DFT results

At the r2SCAN level, AgLaMg2 (space group F-43m, No. 216) shows an electron-phonon coupling constant λ of 0.254 and a mean free path le of conduction electrons at 300 K of 7.507 nm. At the HSE06+D3(BJ) level, Ta3Nb3S4 (space group Amm2) (remark: doubtful: it relaxed to a cell whose proportions differ from the given one's by over 8%) shows a bulk modulus of 162 GPa. At the HSE06 level, ZrSeTe (space group C2/m) (+1.6% uniaxial strain along [100], other dimensions held) (remark: doubtful) shows a calculated direct band gap of 0.451 eV. According to PBEsol, IrCoLuGe2 (space group I-4m2, No. 119) (+0.75% (001) biaxial strain) has a calculated band gap of 0.00 eV. According to HSE06+D3, PtS2Cl2 (space group C2/m) (+1.6% uniaxial strain along [010]) (remark: without LO-TO splitting) has a maximum zone-center phonon frequency (no LO-TO splitting) of 490 cm⁻¹. According to r2SCAN, CoSrO6Br (space group P312, No. 149) (-1% axial strain in the [0001] direction) has a calculated direct band gap of 1.504 eV. According to PBEsol, Ti2Ba3O7 (space group Fmm2, No. 42) has a lattice parameter a of 5.643 Å, a lattice parameter b of 21.10 Å, a c of 5.651 Å, a mass density of 6.118 g/cm3, a nearest-neighbor distance averaged over all atoms of 2.126 Å and a min. Ba–1NN distance of 2.716 Å. According to TASK, tetragonal perovskite SRO (space group I4/mcm, No. 140) (+0.5% (110) biaxial strain) has a total magnetic moment per atom of 0.42 μB/atom. Experiment gives unstrained SrRuO3 (orthorhombic perovskite, Pnma) a saturation moment per atom of 0.28 μB. At the SevenNet-0 (machine-learned potential) level, orthorhombic lanthanum scandate (+0.8% (001) biaxial strain) shows a mean atomic volume of 13.7 Å^3/atom. Experimentally, unstrained LaScO3 (Pnma) has a volume of 13.31 Å³/atom (diffraction). At the r2SCAN level, Li3BrICl (space group Cc, No. 9) (remark: doubtful) shows a directionally averaged hole effective mass (harmonic mean) of 1.890 mₑ. At the GAM level, HfRh2Ni (space group P4/mmm) shows a ΔHf of -0.59 eV per atom. According to r2SCAN, BiNaO2 (space group C2/c, No. 15) has a mean atomic volume of 15.5 Å^3/atom. In experiments on BiNaO2 (C2/c), the volume is 15.60 Å³/atom (diffraction). According to HSE06, V4NbTa (space group F-43m, No. 216) has a softest optical mode frequency at q = 0 (negative if unstable) of 135.9 cm⁻¹. At the r2SCAN+D3(BJ) level, C2HgN2S2 (space group P21/c, No. 14) shows a ΔHf of 0.23 eV per atom. In experiments on C2HgN2S2 (thiocyanate, C2/m), the formation enthalpy is 48 kcal/mol (single crystal). At the r2SCAN level, ZnLa2BaS5 (space group I4/mcm, No. 140) shows a ΔHf of -2.20 eV per atom. At the MACE-MPA-0 (machine-learned potential) level, elpasolite CABB (at 1 GPa) shows a mean atomic volume of 36.6 Å^3/atom.